DFT results

Al4 Cu2 Ni1 Ru1 (Amm2) was studied in r²SCAN, where its lattice parameter a equals 3.026 Å, its b equals 5.745 Å and its unit-cell edge length c equals 11.68 Å.
Nitrogen-site oxygen (site 7 of 8) in Ga1 In2 N8 Sc5 (Cm) (1 in 32) was studied in r²SCAN, where its lattice parameter a equals 20.74 Å, its b equals 3.196 Å, its unit-cell edge length c equals 5.550 Å, its doped-site bond distance d_avg, averaged over the 6 nearest neighbours equals 2.316 Å and its lattice volume change on a per-atom basis equals -0.080 %.
Within GGA-PBEsol, a film with its surfaces parallel to the (110) planes of Al2 Mn1 V1 (about 12 Å thick) is found to have a lattice parameter a of 4.146 Å, a b of 5.863 Å, an avg. NN distance rNN of 2.475 Å and a thickness between the outermost atoms of 10.98 Å.
Within r²SCAN, Al3 Zr2 (Fdd2) is found to have a lattice parameter a of 9.594 Å, a b of 13.95 Å and a unit-cell edge length c of 5.566 Å. As measured, it has a = 9.601, b = 13.91, c = 5.578 Å (on the paper's own axes).
Within r²SCAN, mercury-site indium (site 2 of 4) in Cd3 Hg4 S1 Te6 (P1) (1 in 8) is found to have a lattice parameter a of 4.586 Å, a b of 7.981 Å, a unit-cell edge length c of 13.71 Å, a doped-site bond distance d_avg, averaged over the 4 nearest neighbours of 2.839 Å and a lattice volume change on a per-atom basis of 1.259 %.
Aluminum-site boron (site 1 of 3) in Al5 As6 Ga1 (C222) (1 in 10) was studied in r²SCAN, where its lattice parameter a equals 5.609 Å, its b equals 16.78 Å, its unit-cell edge length c equals 5.613 Å, its doped-site bond distance d_avg, averaged over the 4 nearest neighbours equals 2.176 Å and its lattice volume change on a per-atom basis equals -3.706 %.
Within r²SCAN, cobalt-site tungsten in cubic Laves phase TaCo₂ (1 in 16) is found to have a lattice parameter a of 6.807 Å, a doped-site bond distance d_avg, averaged over the 6 nearest neighbours of 2.459 Å and a lattice volume change on a per-atom basis of 2.318 %.
Al3 La2 Pt1 (R3̄m) was studied in r²SCAN, where its lattice parameter a equals 5.666 Å and its unit-cell edge length c equals 13.70 Å.
Within r²SCAN, Cd1 S3 Se3 Zn5 (R3) is found to have a lattice parameter a of 6.853 Å and a unit-cell edge length c of 19.51 Å.
Cd2 Se1 Te3 Zn2 (P3m1) was studied in r²SCAN, where its lattice parameter a equals 4.386 Å and its unit-cell edge length c equals 14.56 Å.
Within r²SCAN, Al3 Ba2 In5 (P4̄m2) is found to have a lattice parameter a of 4.842 Å and a unit-cell edge length c of 11.75 Å.
Hf1 P2 Ti3 (I4mm) was studied in r²SCAN, where its lattice parameter a equals 3.622 Å and its unit-cell edge length c equals 14.07 Å.